compound & symmetry & case & method & remark & result & observed \\
\hline
GeSe2 & P41212, #92 & - & SCAN & - & strong optical absorption onset E_onset at 10 μm⁻¹ 2.106 eV; R at 589 nm 34.88 %; refractive index at 589 nm 3.826; k at 589 nm 0.461; refractive index at 193 nm 1.949; k at 193 nm 1.834 & GeSe2 (phase not stated): refractive index 2.83 (at 589 nm, middle principal value) \\
W2GaC & R-3m, #166 & - & r2SCAN & doubtful: the cell is unstable against strain in DFT & second-order elastic constant C11 197.0 GPa; second-order elastic constant C12 297.3 GPa; second-order elastic constant C13 180.3 GPa; second-order elastic constant C33 413.1 GPa; second-order elastic constant C44 -177.7 GPa & - \\
Sc3PtAu2 & P4/mmm, #123 & with the lattice vectors of Sc3PtNi2 & HSE06 & - & calculated bandgap energy 0.00 eV & - \\
CsYMnCl6 & P312, #149 & - & HSE06 & - & magnetization M 0.56 μ_B/atom & - \\
HfTaNbWSi2 & Amm2 & - & HSE06 & - & density of states N(E) averaged over approximately EF ± 0.4 eV 0.469 states/eV per atom & - \\
Rb2TcF6 & P-3m1, #164 & - & r2SCAN-L & doubtful: the average over energy may be far from the value at the Fermi level itself, and can even change the other way & density of states N(E) averaged over approximately EF ± 0.2 eV 1.792 states/eV per atom & - \\
polar orthorhombic ZrO2 & - & +3% biaxial strain parallel to (010) & HSE06 & - & volume 11.8 A^3/atom & unstrained ZrO2 (Pca21): volume 11.28 Å³/atom (diffraction) \\
RuNi4Al5 & P4/mmm, #123 & - & SevenNet-l3i5 (machine-learned potential) & - & bulk modulus B 162 GPa & - \\
LaPd5 & F-43m & - & HSE06 & without LO-TO splitting & highest optical phonon frequency at Γ 272 cm-1 & - \\
CoNiAgCu & Pmm2 & - & r2SCAN & - & magnetization M 0.61 μ_B/atom & - \\
MgCd2ZnS4 & P-42m & - & GAM & - & second-order elastic constant C13 44.35 GPa; second-order elastic constant C33 70.33 GPa; second-order elastic constant C44 31.52 GPa; Poisson's ratio (Hill) 0.317; polycrystalline longitudinal elastic wave velocity vl 4.667 km s⁻¹; transverse sound velocity vt of the polycrystalline aggregate 2.417 km s⁻¹ & - \\
Ag4Co & Ibam, #72 & uniaxial [100] strain of +1.5% & r2SCAN & - & volume 16.6 A^3/atom & - \\
Bi2Ge3O9 & P63/m, #176 & -1.2% biaxial strain parallel to (11-20) & r2SCAN0 & - & calculated bandgap energy 5.49 eV & - \\
CrAl3 & I4/mmm, #139 & uniaxial [001] strain of +2% & LDA & not the ground state & strain energy Es 2.803 meV per atom; longitudinal stress in uniaxial tension (+) or compression (−) 3.480 GPa & - \\
ordered TiBr2.5Cl0.5 & Amm2, #38 & with the lattice vectors of Zr2Br5Cl & HISS & - & calculated bandgap energy 3.31 eV & - \\
YAgCuGa & F-43m, #216 & - & PBEsol & doubtful & transverse sound velocity vt of the polycrystalline aggregate 1.038 km s⁻¹; θD^el 135.7 K & - \\